{"compound": "LiCdBO3", "space_group": "P-6", "method": "r2SCAN", "average volume per atom [Å^3/atom]": 10.8, "observed": "volume = 10.83 Å³/atom (diffraction)"}
{"compound": "NiRh2O6", "space_group": "P42/mnm, No. 136", "method": "r2SCAN", "average volume per atom [Å^3/atom]": 9.9}
{"compound": "K2Ca9Ni6Ru18P24", "space_group": "C222, No. 21", "method": "r2SCAN", "average volume per atom [Å^3/atom]": 17.0}
{"compound": "ordered inverse spinel MgGa2O4", "space_group": "P4122, No. 91", "method": "r2SCAN", "average volume per atom [Å^3/atom]": 10.1}
{"compound": "Pd2CuGa", "space_group": "I4/mmm, No. 139", "method": "r2SCAN", "average volume per atom [Å^3/atom]": 13.7}
{"compound": "Ca3EuSe2S2", "space_group": "I4/mmm, No. 139", "method": "r2SCAN+rVV10", "average volume per atom [Å^3/atom]": 25.0}
{"compound": "TlTe2", "space_group": "I4/mcm, No. 140", "method": "r2SCAN", "average volume per atom [Å^3/atom]": 35.2}
{"compound": "(NO2)PF6", "space_group": "Cmmm, No. 65", "method": "HSE06+D3", "average volume per atom [Å^3/atom]": 12.4}
{"compound": "WMnIr6", "space_group": "P-6m2, No. 187", "method": "r2SCAN", "average volume per atom [Å^3/atom]": 14.2}
{"compound": "Zn2SbN3", "space_group": "C2/m, No. 12", "method": "r2SCAN+rVV10", "average volume per atom [Å^3/atom]": 10.7}
{"compound": "La3SiBr2", "space_group": "I4/mmm", "method": "r2SCAN+rVV10", "average volume per atom [Å^3/atom]": 29.0}
{"compound": "BaPtAl", "space_group": "R-3m, No. 166", "method": "r2SCAN+rVV10", "average volume per atom [Å^3/atom]": 30.0}